Q: What does MACE-MPA-0 (machine-learned potential) give for TaInSe4 (space group Cmmm)?
A: The atomic volume is 26.4 Å³ per atom.

Q: What does DFT (PBE) give for GaAlAs2 (space group C222) (-1.5% biaxial strain in the (010) plane)?
A: The atomic volume is 23.4 Å³ per atom.

Q: What does DFT (PBEsol) give for AuRbSe (space group Cmcm) (+0.8% biaxial strain in the (100) plane)?
A: The atomic volume is 32.5 Å³ per atom.
Measurements on unstrained AuRbSe (Cmcm) find a volume of 31.76 Å³/atom (diffraction).

Task: estimate the SevenNet-0 (machine-learned potential) result for paraelectric lithium niobate (+1% biaxial strain in the (0001) plane).
Answer: atomic volume 11.3 Å³ per atom
As measured, unstrained LiNbO3 (R-3c) has a volume of 10.29 Å³/atom (diffraction).

Q: What does PBE+U give for SnVOF5 (space group C2/m)?
A: The atomic volume is 13.8 Å³ per atom.

Task: estimate the DFT (PBE) result for InNi10Co12Si6 (space group F-43m).
Answer: atomic volume 11.9 Å³ per atom

Q: What does r2SCAN meta-GGA give for Cd5S2SeTe2 (space group R3m)?
A: The atomic volume is 29.8 Å³ per atom.

Task: estimate the PET-OMat-S (machine-learned potential) result for NbMo3 (space group Cmmm) (-2% uniaxial strain along [010]).
Answer: atomic volume 16.3 Å³ per atom

Task: estimate the r2SCAN+rVV10 result for Mg3GeO4 (space group Cm).
Answer: atomic volume 10.6 Å³ per atom

Q: What does PW91 give for TaNbCN (space group P3m1) (at 5 GPa)?
A: The atomic volume is 10.8 Å³ per atom.

Q: What does DFT (PBEsol) give for Pb2MnTaSi2 (space group C2/m)?
A: The atomic volume is 19.0 Å³ per atom.

Q: What does r2SCAN meta-GGA give for SnGeSi10 (space group Cm) (-3% biaxial strain in the (100) plane)?
A: The atomic volume is 20.3 Å³ per atom.

Task: estimate the DFT-LDA result for AlScN2 (space group R-3m).
Answer: atomic volume 9.5 Å³ per atom

Q: What does SevenNet-l3i5 (machine-learned potential) give for Si3CO8 (space group Cmmm) (remark: doubtful: it relaxed to a cell whose proportions differ from the given one's by over 8%)?
A: The atomic volume is 8.0 Å³ per atom.

Q: What does DFT (PBE) give for Ga7Fe2SmHo2 (space group Amm2)?
A: The atomic volume is 19.0 Å³ per atom.

Task: estimate the PET-OMAD-S (machine-learned potential) result for Si6C5Ge (space group Cm).
Answer: atomic volume 11.8 Å³ per atom

Task: estimate the DFT (PBE) result for Li3CoAl9Si5 (space group P-62m).
Answer: atomic volume 16.1 Å³ per atom

Task: estimate the MACE-MPA-0 (machine-learned potential) result for MoNb2HfN4 (space group P2/m) (+1% biaxial strain in the (001) plane).
Answer: atomic volume 11.2 Å³ per atom

Q: What does PBE+D3(BJ) give for Rb5PI2 (space group P4/mmm) (at 0.5 GPa)?
A: The atomic volume is 51.7 Å³ per atom.

Task: estimate the MACE-MPA-0 (machine-learned potential) result for La3TiAl2O9 (space group Cmmm).
Answer: atomic volume 11.5 Å³ per atom

Task: estimate the SevenNet-0 (machine-learned potential) result for GaAlP2 (space group R3m) (-4.5% biaxial strain in the (0001) plane).
Answer: atomic volume 20.0 Å³ per atom

Task: estimate the revPBE result for fcc tantalum.
Answer: atomic volume 19.1 Å³ per atom
When Ta (P-421m) is measured, the volume is 18.34 Å³/atom (diffraction).

Q: What does PET-OMat-S (machine-learned potential) give for Pd4MnMgLi2 (space group R-3m)?
A: The atomic volume is 14.6 Å³ per atom.

Q: What does rev-vdW-DF2 give for Ge2SbGaTe5 (space group P3m1)?
A: The atomic volume is 28.4 Å³ per atom.

Task: estimate the PET-MAD-S 1.6 (machine-learned potential) result for W2GaCuO8 (space group P2).
Answer: atomic volume 10.7 Å³ per atom

Q: What does DFT (PBEsol) give for Sn4Cu3Au (space group C2/m)?
A: The atomic volume is 19.3 Å³ per atom.

Task: estimate the SevenNet-0 (machine-learned potential) result for Cd3PBi (space group Cmme) (at 2 GPa) (remark: doubtful: it relaxed to a cell whose proportions differ from the given one's by over 8%).
Answer: atomic volume 26.0 Å³ per atom

Q: What does DFT-LDA give for rock-salt gallium arsenide?
A: The atomic volume is 18.6 Å³ per atom.
In experiments on GaAs (F-43m), the volume is 22.59 Å³/atom (diffraction).

Q: What does MACE-MPA-0 (machine-learned potential) give for Ga2AlP3 (space group P3m1) (-0.5% biaxial strain in the (11-20) plane)?
A: The atomic volume is 20.7 Å³ per atom.

Q: What does DFT-LDA give for B20 cobalt monosilicide (space group P213) (+0.5% biaxial strain in the (001) plane)?
A: The atomic volume is 10.4 Å³ per atom.

Task: estimate the GFN1-xTB (tight binding) result for In3Ga2AlN6 (space group Cm).
Answer: atomic volume 14.9 Å³ per atom

Task: estimate the r2SCAN meta-GGA result for Pb8S3Se5 (space group C2/m).
Answer: atomic volume 28.4 Å³ per atom